[vdW-DF-C09] rhombohedral ReRu(10-10) surface (space group R-3m, No. 166), film 6.3 angstroms in thickness: vacuum work function = 4.50 eV
[DFT-PBEsol] monoclinic HfTiO4 (hafnium titanate) (space group P21/m, No. 11), neutral fluorine in an interstitial position (F_i), 24-site supercell: largest displacement magnitude among host-lattice atoms = 0.472 Å
[DFT-PBEsol] monoclinic Cr2MoN4W (space group P2/m, No. 10): cell volume per atom = 8.9 Å3/atom
[PBE+rVV10L] monoclinic GaTaTe4 (space group P2/m, No. 10), atomically thin sheet, 1-layer: vacuum work function = 4.81 eV
[DFT-PBEsol] Mg2Ge, (111) film, about 11 Å thick, with Sn for the outermost Mg: electronic density of states near the Fermi level (within about 0.2 eV) = 0.195 states/eV per atom
[MACE-MPA-0 (machine-learned potential)] TiCu6Al (space group Pmm2), neutral Cu-on-Al antisite, 32-atom cell, from the pure elements: defect formation energy = 0.92 eV
[DFT (LDA)] orthorhombic NiSi (nickel monosilicide) (space group Pmmn, No. 59), (110) slab, film 8.8 angstroms in thickness: surface energy per unit area = 1.27 J/m2
[DFT-PBE] monoclinic NbVW2 (space group P2/m, No. 10): electronic density of states near the Fermi level (within about 0.4 eV) = 0.791 states/eV per atom
[DFT-r2SCAN] Ti2HfCN2 (space group P-3m1), (10-10) surface, 5.4 Å film: calculated band-gap energy = 0.00 eV
[DFT-HSE06] monoclinic ZrSe2 (zirconium(IV) selenide) (space group P21/c, No. 14), (100) slab, film 19.2 angstroms in thickness: calculated band-gap energy = 0.91 eV [experiment: bulk ZrSe2 (P-3m1): band gap 1.18 eV]
[DFT-r2SCAN] tetragonal Al4CuIr (space group I422, No. 97), neutral iridium vacancy (VIr), 24-site supercell: electronic density of states near the Fermi level (within about 0.4 eV) = 0.353 states/eV per atom
[HSEsol] rhombohedral CdMg2S4Zn (space group R3m, No. 160), sulfur-site antimony (SbS) (next to 1 Mg and 3 Zn), 1/16 substitution (remark: doubtful): calculated largest E_g near the Fermi energy = 1.321 eV, total spin moment m_s of the cell = 0.998 μB, largest atomic spin magnetic moment = 0.304 μB